First-principles data

r²SCAN predicts that Li2CaAu4 in I4/mmm, no. 139 has an average volume per atom of 19 Å³ per atom.

PBE0 predicts that BaPbF4 in P2_1/m, no. 11 (without spin polarization) has an average volume per atom of 17 Å³ per atom.

r²SCAN predicts that ThSiO4 (thorium orthosilicate) in I4_1/a, no. 88 has an average volume per atom of 12 Å³ per atom. Measurements on ThSiO4 (I41/amd) find a volume of 13.45 Å³/atom (diffraction).

GGA-PBE gives Cs2TlMoF6 in Fm-3m, no. 225 an average volume per atom of 22 Å³ per atom. In experiments on Cs2TlMoF6 (Fm-3m), the volume is 20.72 Å³/atom (diffraction).

r²SCAN predicts that LiPdO2 in C2/m, no. 12 has an average volume per atom of 10 Å³ per atom.

r²SCAN gives Pb2O3 (lead sesquioxide) in P6_3, no. 173 an average volume per atom of 20 Å³ per atom. As measured, Pb2O3 (P21/c) has a volume of 15.28 Å³/atom (diffraction).

HSE predicts that AgBr (silver(I) bromide) in Pm-3m, no. 221 has an average volume per atom of 29 Å³ per atom. Experiment gives AgBr (Fm-3m) a volume of 24.04 Å³/atom (diffraction).

r²SCAN gives RhPd3Cu4 in Im-3m, no. 229 an average volume per atom of 13 Å³ per atom.

r²SCAN predicts that KNp2Se6 in Immm has an average volume per atom of 29 Å³ per atom. Experimentally, KNp2Se6 (Immm) has a volume of 26.72 Å³/atom (296 K, diffraction).

r²SCAN gives Be2Sb2O7 in P-1, no. 2 an average volume per atom of 10 Å³ per atom.

r²SCAN+rVV10 predicts that Tl2SnS3 in P2_1/m, no. 11 has an average volume per atom of 25 Å³ per atom. In the lab, Tl2SnS3 (C2/m) shows a volume of 27.15 Å³/atom (diffraction).

r²SCAN gives MnRuF6 in P-1, no. 2 an average volume per atom of 13 Å³ per atom.

GGA-PBE gives Rb2CaH4 in I4/mmm, no. 139 an average volume per atom of 22 Å³ per atom. Experimentally, it has a volume of 21.57 Å³/atom (diffraction).

r²SCAN gives CaWO4 (calcium tungsten oxide) in I4_1/amd, no. 141 an average volume per atom of 15 Å³ per atom. In the lab, CaWO4 (I41/a) shows a volume of 13.03 Å³/atom (diffraction).

GGA-PBEsol gives NaZnN in F-43m, no. 216 an average volume per atom of 12 Å³ per atom.

r²SCAN+U gives MnAl2TiO6 in R3, no. 146 an average volume per atom of 10 Å³ per atom.

r²SCAN+U predicts that cubic CsFeO2 has an average volume per atom of 19 Å³ per atom.

r²SCAN gives Mn5Fe2S8 in P-42m, no. 111 an average volume per atom of 21 Å³ per atom.

r²SCAN+U predicts that ZnNi2O4 in I4_1/amd, no. 141 has an average volume per atom of 10 Å³ per atom.

r²SCAN gives Gd4CO4 in R-3m, no. 166 an average volume per atom of 15 Å³ per atom.

r²SCAN predicts that Li3Be2B in R-3m, no. 166 has an average volume per atom of 15 Å³ per atom.

GGA-PBE gives cotunnite-type barium iodide (without spin polarization) an average volume per atom of 44 Å³ per atom. Experiment gives BaI2 (Pnma) a volume of 42.18 Å³/atom (diffraction).

HSE predicts that SiO(SO4) in I2_12_12_1, no. 24 has an average volume per atom of 17 Å³ per atom.

GGA-PBE predicts that Heusler LiPd2Ge in Fm-3m has an average volume per atom of 14 Å³ per atom.